Zr₅Ir₃ [P6₃/mcm, #193]; r²SCAN; E_f -0.8 eV atom⁻¹
Th₅Pt₂In₄ [Pbam, #55]; r²SCAN; E_f -0.8 eV atom⁻¹
Ba₈PdTe₅O₂₄ [P2₁/m, #11]; r²SCAN; E_f -2.1 eV atom⁻¹
ScNi4Si [Cmmm]; r²SCAN; E_f -0.6 eV atom⁻¹
ZnCoF₅ [C2/c, #15]; r2SCAN+U; E_f -2.3 eV atom⁻¹
Rb₂ZrF₆ [Fm-3m, #225]; r²SCAN; E_f -3.6 eV atom⁻¹
NbMo₃Be₃ [P-6m2, #187]; r2SCAN+rVV10; E_f 0.0 eV atom⁻¹
Rb4Na2Pd3H6 [C2/m]; r²SCAN; E_f -0.3 eV atom⁻¹
defect chalcopyrite MnGa₂S₄; r²SCAN; E_f -0.9 eV atom⁻¹
ErNi₄Cd [F-43m, #216]; GGA-PBE; E_f -0.4 eV atom⁻¹
ZnMnF₄ [Pnc2, #30]; r2SCAN+U; E_f -2.8 eV atom⁻¹
MgFe₂O₃ [C2, #5]; r2SCAN+U; E_f -2.0 eV atom⁻¹
Mn₂Os₂Al [I4/mmm, #139]; r²SCAN; E_f -0.2 eV atom⁻¹
SrAuTeF [P4/nmm, #129]; r²SCAN; E_f -2.0 eV atom⁻¹
tetragonal Mn₂PtSn [I-4m2, #119]; GGA-PBE; E_f -0.1 eV atom⁻¹
KI [P6₃/mmc, #194]; r²SCAN; E_f -1.6 eV atom⁻¹; vs measured: KI (Fm-3m): formation enthalpy -1.699 eV/atom (compiled standard enthalpy)
CePrAl₂O₆ [R32, #155]; GGA-PBE; E_f -3.2 eV atom⁻¹
Na₄CuMn₅O₁₀ [P-1, #2]; r²SCAN; E_f -1.9 eV atom⁻¹
Ba₂GeS₄ [Ama2, #40]; GGA-PBE; E_f -1.5 eV atom⁻¹
LiBaAgS2 [P42/mmc]; r²SCAN; E_f -1.4 eV atom⁻¹
HfNiBC [Cmcm]; r²SCAN; E_f -0.5 eV atom⁻¹
TiRuS2I2 [Imm2]; r2SCAN+rVV10; E_f -0.9 eV atom⁻¹
Tl7Fe2F11 [Amm2]; r2SCAN+U; E_f -2.1 eV atom⁻¹
Cd₂Mn₃O₈ [C2/m, #12]; r2SCAN+U; E_f -1.8 eV atom⁻¹